Simulation summary

ZrNiSi in I4/mmm, tetragonal by MS2 -> electronic DOS in a window of about ±0.2 eV centered on the Fermi energy 0.686 states/eV per atom
Mg₂Y₃Hf in P4/mmm, tetragonal by rMS-RPBEl -> electronic DOS in a window of about ±0.2 eV centered on the Fermi energy 0.917 states/eV per atom
ZrIrAuZn in I-4m2, tetragonal by HSE12s+SOC -> electronic DOS in a window of about ±0.2 eV centered on the Fermi energy 0.117 states/eV per atom
GaSbNP in P3m1, trigonal, keeping the GaAlNP lattice by HSE06 -> electronic DOS in a window of about ±0.2 eV centered on the Fermi energy 0.133 states/eV per atom
CrB-type YGe by r2SCAN+rVV10 -> electronic DOS in a window of about ±0.2 eV centered on the Fermi energy 0.451 states/eV per atom, mean carrier speed at the Fermi energy 5.031 10⁵ m/s
Pd₅Sn in C2, monoclinic by LDA -> electronic DOS in a window of about ±0.2 eV centered on the Fermi energy 0.664 states/eV per atom
Ba2SrAg in P4mm, on the lattice of Ba2SrZn by PBEsol -> electronic DOS in a window of about ±0.2 eV centered on the Fermi energy 1.004 states/eV per atom, mean carrier speed at the Fermi energy 3.044 10⁵ m/s, direction-averaged ωp 2.578 eV, ωp (basal plane) 2.577 eV, Drude plasma energy ħω_p along the c axis 2.579 eV, ρ × λ (directional average) 27.17 10⁻¹⁶ Ω m²
HfTiMo₂ in P4/mmm, tetragonal by PBEsol -> electronic DOS in a window of about ±0.2 eV centered on the Fermi energy 1.615 states/eV per atom, mean carrier speed at the Fermi energy 3.882 10⁵ m/s, direction-averaged ωp 7.448 eV, ωp (basal plane) 7.490 eV, Drude plasma energy ħω_p along the c axis 7.361 eV, ρ × λ (directional average) 4.387 10⁻¹⁶ Ω m²
HfZrCSb in P6₃mc, hexagonal by HISS+SOC -> electronic DOS in a window of about ±0.2 eV centered on the Fermi energy 0.379 states/eV per atom
BaPt₂Ga₂ in I4/mmm, tetragonal by vdW-DF-cx -> electronic DOS in a window of about ±0.2 eV centered on the Fermi energy 0.552 states/eV per atom
BaSrZn₂Sn₂ in P-3m1, trigonal by r2SCAN -> electronic DOS in a window of about ±0.2 eV centered on the Fermi energy 0.196 states/eV per atom
MoZn₃ in Pmm2, orthorhombic, keeping the MoPd₃ lattice by r2SCAN+rVV10 -> electronic DOS in a window of about ±0.2 eV centered on the Fermi energy 0.350 states/eV per atom, mean carrier speed at the Fermi energy 4.374 10⁵ m/s
MnCoNiSn in F-43m, cubic, keeping the MnCoNiAl lattice by MS-PBEl -> electronic DOS in a window of about ±0.2 eV centered on the Fermi energy 0.546 states/eV per atom, mean carrier speed at the Fermi energy 4.169 10⁵ m/s, spin polarization near the Fermi level -39.00 %, max. atomic spin moment ms 3.502 μB
Zr₂NbCo₂ in Immm, orthorhombic, biaxially strained by +1.2% in the (001) plane by OFR2 -> electronic DOS in a window of about ±0.2 eV centered on the Fermi energy 0.883 states/eV per atom
Hf₂GaBi₃ in P-4m2, tetragonal by LDA -> electronic DOS in a window of about ±0.2 eV centered on the Fermi energy 0.460 states/eV per atom
LuZnSn₂ in P4/nmm, tetragonal by r2SCAN -> electronic DOS in a window of about ±0.2 eV centered on the Fermi energy 0.376 states/eV per atom
CaNbP₂ in R-3m, rhombohedral by r2SCAN -> electronic DOS in a window of about ±0.2 eV centered on the Fermi energy 0.553 states/eV per atom, mean carrier speed at the Fermi energy 3.921 10⁵ m/s, direction-averaged ωp 4.001 eV, ωp (basal plane) 4.556 eV, Drude plasma energy ħω_p along the c axis 2.551 eV, ρ × λ (directional average) 14.01 10⁻¹⁶ Ω m²
Ti₂Rh in I4/mmm, tetragonal by MS-B86bl -> electronic DOS in a window of about ±0.2 eV centered on the Fermi energy 0.435 states/eV per atom, mean carrier speed at the Fermi energy 4.250 10⁵ m/s
TaRh2Cu in Pmmm by OFR2 -> electronic DOS in a window of about ±0.2 eV centered on the Fermi energy 0.384 states/eV per atom, mean carrier speed at the Fermi energy 3.128 10⁵ m/s
HfNbS₂Te₂ in P3m1, trigonal by LDA -> electronic DOS in a window of about ±0.2 eV centered on the Fermi energy 0.578 states/eV per atom
NbTiGe in I4/mmm, tetragonal by HSE06 -> electronic DOS in a window of about ±0.2 eV centered on the Fermi energy 0.426 states/eV per atom
MgY₃N in Pm-3m, cubic by LDA -> electronic DOS in a window of about ±0.2 eV centered on the Fermi energy 1.012 states/eV per atom
Ta5V in P4/mmm, -1.5% uniaxial strain along [110] by r2SCAN+D3(BJ)-ATM -> electronic DOS in a window of about ±0.2 eV centered on the Fermi energy 1.395 states/eV per atom, strain-induced change in total energy 1.773 meV atom⁻¹, tension-positive uniaxial stress -2.377 GPa
CsZn₄BiAs₂ in P4/mmm, tetragonal, pressure: 0.5 GPa by optB88-vdW -> electronic DOS in a window of about ±0.2 eV centered on the Fermi energy 0.138 states/eV per atom
Os₃As₂ in P-3m1, trigonal, strained +3% in shear between [0001] and [11-20] by MS-B86bl -> electronic DOS in a window of about ±0.2 eV centered on the Fermi energy 0.693 states/eV per atom, strain-induced change in total energy 3.970 meV atom⁻¹, shear stress 2.756 GPa
AgCu₄Sn in F-43m, cubic by vdW-DF-cx -> electronic DOS in a window of about ±0.2 eV centered on the Fermi energy 0.390 states/eV per atom
KAgAsCl6 in C2 by MS1 (remark: doubtful: the average over energy may be far from the value at the Fermi level itself, and can even change the other way) -> electronic DOS in a window of about ±0.2 eV centered on the Fermi energy 0.582 states/eV per atom
L21 MnCo₂Ge, [111] axis strained uniaxially by -0.8% by PBEsol -> electronic DOS in a window of about ±0.2 eV centered on the Fermi energy 0.316 states/eV per atom, mean carrier speed at the Fermi energy 5.106 10⁵ m/s, spin polarization near the Fermi level 97.44 %, max. atomic spin moment ms 2.978 μB, strain-induced change in total energy 0.826 meV atom⁻¹, tension-positive uniaxial stress -2.976 GPa [measured: unstrained MnCo2Ge (Fm-3m): ordered moment 3.25 μB (for Mn, XMCD)]
Ni₅Al₄Si in P4/mmm, tetragonal by LDA -> electronic DOS in a window of about ±0.2 eV centered on the Fermi energy 0.376 states/eV per atom
CuTa₂Sb₃ in P-4m2, tetragonal, keeping the CuZr₂Sb₃ lattice by MN12-L -> electronic DOS in a window of about ±0.2 eV centered on the Fermi energy 0.595 states/eV per atom
SrPtAl₂ in R-3m, rhombohedral by rev-vdW-DF2 -> electronic DOS in a window of about ±0.2 eV centered on the Fermi energy 0.707 states/eV per atom, mean carrier speed at the Fermi energy 4.139 10⁵ m/s
Zr₅Si in R32, rhombohedral by r2SCAN+D3(BJ)-ATM -> electronic DOS in a window of about ±0.2 eV centered on the Fermi energy 0.833 states/eV per atom